According to GGA-PBEsol, Pb1 V3 [No. 194] has an average DOS within approximately ±0.2 eV of the Fermi level of 1.345 states/eV per atom. At the GGA-PBEsol level, La1 O7 Si2 Y1 [No. 5] shows a min. optical phonon freq. at Γ (imag. as negative) of 67.03 cm^-1. At the GGA-PBEsol level, Al4InN5 [R-3m] (remark: doubtful) shows a reciprocal of the direction-averaged inverse hole effective mass of 0.644 mₑ. According to GGA-PBEsol, F4 Fe1 K1 Na1 [No. 107] (ε = +2% along [001], all other strain components zero) has a mean nearest-neighbour distance of 2.144 Å, a shortest K–neighbor distance in the first coordination shell of 2.473 Å and a maximum first-shell bond length around potassium of 2.934 Å. At the r²SCAN level, Al1 Ga3 P4 [No. 156] shows a volume per atom of 20.3 Å^3/atom. According to HSE06@PBE, α-trisilicon tetranitride [No. 159] has a calculated minimum direct band gap of 6.195 eV. Experiment gives it an optical gap of 5.6 eV (powder, diffuse reflectance edge). According to DFT-LDA, Hf1 N1 Ti1 [No. 31] (-0.8% uniaxial strain parallel to [010]) has an average DOS within approximately ±0.2 eV of the Fermi level of 0.476 states/eV per atom. According to GGA-PBE, Al1 Co1 Ir1 Ni1 [No. 216] has a volume per atom of 12.5 Å^3/atom. According to PET-OMat-S+D3(BJ) (machine-learned potential), AlBNP [P-6m2] (+2% uniaxial strain along [11-20]) has a volume per atom of 14.2 Å^3/atom. According to DFT-LDA, N2 Ti1 Zr1 [No. 187] (under biaxial strain of +1% in the (10-10) plane) has an average DOS within approximately ±0.2 eV of the Fermi level of 0.279 states/eV per atom, a ⟨v_F⟩ of 5.228 10⁵ m/s, an energy relative to the unstrained structure of 3.815 meV/atom and a half-trace of the in-plane stress tensor (compression negative) of 6.035 GPa. According to r²SCAN, a free-standing 2D crystal of Cl1 Ga1 Te1 has a lattice parameter along the a axis of 4.118 Å, a b of 5.883 Å, a mean nearest-neighbour distance of 2.327 Å and a thickness d from the bottommost to the topmost atom of 5.249 Å. At the GGA-PBE level, a free-standing 2D crystal of Hf1 S2 Sn1 Te2 (uniaxial strain of -1.5% in the sheet plane, transverse to the shortest primitive vector) (remark: doubtful) shows a work function Φ of 5.22 eV. At the GFN1-xTB (tight binding) level, a free-standing 2D crystal of Se8 Ta1 Ti1 Zr2 shows an average DOS within approximately ±0.2 eV of the Fermi level of 0.800 states/eV per atom. At the GGA-PBEsol level, Ge3 Pb2 Si1 [No. 156] shows a formation enthalpy of 0.29 eV per atom. At the GGA-PBE level, Ta1 W1 [No. 65] (+1% uniaxial strain parallel to [010]) shows a maximum first-shell bond length around tungsten of 2.839 Å and an average Poisson strain of -0.324 %. According to HSE, a free-standing 2D crystal of tungsten(IV) sulfide has a conduction band minimum below the vacuum level of 3.58 eV. At the r²SCAN level, In1 N4 Sc2 Y1 [No. 10] (+1% uniaxial strain parallel to [001]) shows an effective mass of electrons of 0.33 mₑ. At the PET-OMat-S (machine-learned potential) level, TiVGe2 [Pmmm] (at 3 GPa) shows a volume per atom of 15.0 Å^3/atom. At the PET-OMat-S (machine-learned potential) level, cubic dititanium carbide (under biaxial strain of +3% in the (001) plane) shows an energy relative to the unstrained structure of 9.228 meV/atom and a half-trace of the in-plane stress tensor (compression negative) of 3.683 GPa. According to PBE+D3(BJ), Al1 Ga3 Se6 [No. 8] (remark: doubtful) has a reciprocal of the direction-averaged inverse hole effective mass of 0.815 mₑ. At the PW91 level, Pb2 Se1 Te1 [No. 166] (at 2 GPa) shows a calculated band-gap energy of 0.38 eV. Experimentally, PbSe0.5Te0.5 (alloy, Fm-3m) at ambient pressure has a band gap of 0.3 eV (300 K, optical gap). According to PBE0@PBE, orthorhombic BaI2 [Pnma] has a calculated band-gap energy of 5.19 eV. According to GFN1-xTB (tight binding), hexagonal-diamond germanium [No. 194] (under biaxial strain of -0.8% in the (10-10) plane) has a min. optical phonon freq. at Γ (imag. as negative) of 47.61 cm^-1. According to CHGNet 0.3.0+D3(BJ) (machine-learned potential), Al2 As1 Ga1 P2 [No. 44] (remark: without LO-TO splitting) has a highest phonon wavenumber at q = 0 (without LO–TO splitting) of 364 cm^-1.